Simulation summary

We ran DFT-PBEsol on AgZn2AlSe4 (space group I-42m, no. 121) (remark: doubtful) and found that its mean electronic relative permittivity is 7.538, its mean lattice thermal conductivity at 300 K is 3.644 W/(m K), its lattice thermal conductivity across the c axis at 300 K is 3.761 W/(m K), its lattice thermal conductivity along the c axis at 300 K is 3.409 W/(m K), its mean lattice thermal conductivity at 300 K with a single isotope of each element is 3.692 W/(m K) and its long-wavelength refractive index (mean over directions) is 2.745. We ran DFT (LDA) on ordered Ga0.5Al0.5N (space group R-3m, no. 166) and found that its theoretical band gap is 1.87 eV. When Sc2SSe2 (space group Immm, no. 71) is calculated with DFT-r2SCAN, the lowest optical phonon at the zone centre (negative if imaginary) is 107.9 cm⁻¹, the mean lattice thermal conductivity at 300 K is 9.711 W/(m K) and the mean lattice thermal conductivity at 300 K with a single isotope of each element is 9.905 W/(m K). When Na4ZnSb2 (space group R-3m) is calculated with DFT-PBEsol (remark: without LO-TO splitting), the top optical phonon is 285 cm⁻¹. When SrAu2Ge2 (space group I4/mmm, no. 139) is calculated with DFT-HSE06 (remark: doubtful: it includes the strain energy of another functional's geometry), the energy of formation is -0.40 eV per atom. When BaRhZn2 (space group R-3m, no. 166) is calculated with DFT-PBEsol, the lowest optical phonon at the zone centre (negative if imaginary) is 49.50 cm⁻¹. When Ru5Ge (space group P2/m, no. 10) is calculated with DFT-PBEsol (remark: doubtful: it relaxed to a cell whose proportions differ from the given one's by over 8%), the energy of formation is 0.07 eV per atom. We ran DFT-HSE06 on Y2ZrC3 (space group C2/m) and found that its density of states within about 0.4 eV of the Fermi level is 0.508 states/eV per atom. When IrPt2Ag (space group Pmmm, no. 47) is calculated with optB88-vdW (remark: without LO-TO splitting), the top optical phonon is 182 cm⁻¹. When ScNb2Ru3 (space group P4/mmm, no. 123) is calculated with DFT (LDA) (remark: doubtful), the density of states within about 0.2 eV of the Fermi level is 0.728 states/eV per atom. We ran r2SCAN+D3(BJ) on elemental chlorine (space group P2_1/c, no. 14) and found that its volume is 27.3 Å³ per atom. In experiments on Cl (Cmce), the volume is 27.53 Å³/atom (22 K, diffraction). When VPt (space group P4/mmm) is calculated with DFT-PBEsol, the volume is 13.8 Å³ per atom. As measured, it has a volume of 14.08 Å³/atom (diffraction).